{"formula": "orthorhombic In2 S1 Te1 (110) surface", "sg": "Pmn2_1", "case": "7.8 Å slab", "xc": "revTPSS", "ionization potential [eV]": 5.45}
{"formula": "monoclinic Bi1 Sb1 Te3", "sg": "P2/m", "case": "2D form, 1-layer slab", "xc": "optB88-vdW", "ionization potential [eV]": 5.26}
{"formula": "hexagonal As3 N1 Si3 (0001) surface", "sg": "P6_3/m", "case": "9.6 Å slab", "xc": "DFT (r2SCAN)", "ionization potential [eV]": 5.44}
{"formula": "Al2AsP", "sg": "Pmc21", "case": "(010) surface, 20.4 Å film", "xc": "DFT (r2SCAN)", "ionization potential [eV]": 5.63}
{"formula": "monoclinic S2 Zr1 (001) surface", "sg": "P2_1/c", "case": "15.6 Å slab", "xc": "DFT (r2SCAN)", "ionization potential [eV]": 5.64, "observed": "S2 Zr1 (P-3m1): ionisation energy 6.9 eV (single crystal, (001) face, photoemission threshold)"}
{"formula": "rhombohedral Pb1 S1 Se1 Sn1 (11-20) surface", "sg": "R3m", "case": "8.4 Å slab", "xc": "HSEsol", "ionization potential [eV]": 4.81}
{"formula": "orthorhombic Cs1 K1 Te3 (110) surface", "sg": "Cmc2_1", "case": "20.8 Å slab", "xc": "DFT-PBE", "ionization potential [eV]": 4.28}
{"formula": "Bi2Cl3I3", "case": "sheet", "xc": "HSE06@PBE", "remark": "doubtful", "ionization potential [eV]": 7.34}
{"formula": "Bi1 Sb2 Sc1 Se2 Te4", "case": "2D form", "xc": "DFT-PBE", "ionization potential [eV]": 5.26}
{"formula": "InAlN2", "sg": "P3m1", "case": "(11-20) surface, 6.7 Å film", "xc": "DFT (r2SCAN)", "ionization potential [eV]": 5.57}
{"formula": "Cl4 H2 Mg3", "case": "(100)-oriented film, thickness t ≈ 7 Å (ordered-cell indices), F substitution at the outermost Cl sites", "xc": "PBE+D3(BJ)", "ionization potential [eV]": 6.75}
{"formula": "ferroelectric LiTaO3 (11-20) surface", "case": "10.4 Å slab", "xc": "HSE06@PBE", "ionization potential [eV]": 7.86}
{"formula": "monoclinic As1 P1 Se10 Ti2 Tl2", "sg": "Cm", "case": "2D form, 2 layers thick", "xc": "hybrid DFT (HSE06)", "ionization potential [eV]": 6.10}
{"formula": "zinc blende SiGe (110) surface", "case": "slab thickness 6.0 Å, H-passivated", "xc": "WC", "ionization potential [eV]": 4.72}
{"formula": "Cd4IBr5Cl2", "case": "sheet", "xc": "r2SCAN+D3(BJ)", "remark": "doubtful", "ionization potential [eV]": 7.17}
{"formula": "HfO2", "sg": "P42/nmc", "case": "(100) surface, 5.3 Å film", "xc": "DFT (LDA)", "ionization potential [eV]": 4.94}
{"formula": "3R-ZrCl2", "case": "2D form, 5 layers thick", "xc": "PBE+D3(BJ)", "remark": "doubtful", "ionization potential [eV]": 3.90}
{"formula": "monoclinic S1 Se1 Sn2", "sg": "P2_1/m", "case": "2D form, 1-layer slab", "xc": "LAK", "ionization potential [eV]": 4.38}
{"formula": "trigonal As1 Ga1 In1 N1 (11-20) surface", "sg": "P3m1", "case": "5.7 Å slab", "xc": "DFT (LDA)", "ionization potential [eV]": 5.39}
{"formula": "SnPtS2Se2", "sg": "Pm", "case": "sheet, 2 layers", "xc": "HSE06@PBE", "remark": "doubtful", "ionization potential [eV]": 5.70}
{"formula": "Cl4 Mn1 Ni1", "case": "2D form", "xc": "DFT-PBEsol", "ionization potential [eV]": 5.95}
{"formula": "galena (PbS)", "sg": "Fm-3m", "case": "(001) surface, 14.8 Å film", "xc": "DFT-PBE", "ionization potential [eV]": 4.21, "observed": "PbS (Fm-3m): ionisation energy 5 eV (photoemission threshold)"}
{"formula": "Ge5Si", "sg": "Imm2", "case": "(100) surface, 8.1 Å film, hydrogen-capped", "xc": "DFT-PBE", "ionization potential [eV]": 4.54}
{"formula": "HgZnSe2", "sg": "P3m1", "case": "(11-20) surface, 6.2 Å film", "xc": "revPBE", "ionization potential [eV]": 5.57}
{"formula": "wurtzite CdSe (11-20) surface", "sg": "P6_3mc", "case": "6.4 Å slab", "xc": "HSE06@PBE", "ionization potential [eV]": 6.41, "observed": "CdSe (P63mc): ionisation energy 6.65 eV"}
{"formula": "trigonal Cd2 Hg1 Se1 Te2 (11-20) surface", "sg": "P3m1", "case": "4.5 Å slab", "xc": "HSEsol", "ionization potential [eV]": 5.86}
{"formula": "cubic Cl1 Tl1 (001) surface", "sg": "Fm-3m", "case": "6.5 Å slab", "xc": "DFT-PBE", "ionization potential [eV]": 5.64}
{"formula": "monoclinic S1 Se1 Sn1", "sg": "C2/m", "case": "2D form, 1-layer slab", "xc": "PBE+D3(BJ)", "ionization potential [eV]": 6.12}
{"formula": "low cristobalite (SiO2)", "case": "(001) face, 5.3 Å slab", "xc": "HSE06@PBE", "ionization potential [eV]": 8.98, "observed": "SiO2 (amorphous): ionisation energy 9.4 eV"}
{"formula": "monoclinic In2Ge2O7 (110) surface", "case": "16.0 Å slab", "xc": "HSE06@PBE", "ionization potential [eV]": 8.78}
{"formula": "orthorhombic C3 Hf1 Si2 (110) surface", "sg": "Cmc2_1", "case": "5.0 Å slab", "xc": "DFT (r2SCAN)", "ionization potential [eV]": 3.73}
{"formula": "romarchite (SnO)", "case": "2D form, 4 layers thick", "xc": "DFT (LDA)", "ionization potential [eV]": 4.27, "observed": "SnO (P4/nmm): ionisation energy 4.65 eV (film, p-type, measured in air, photoelectron spectroscopy in air)"}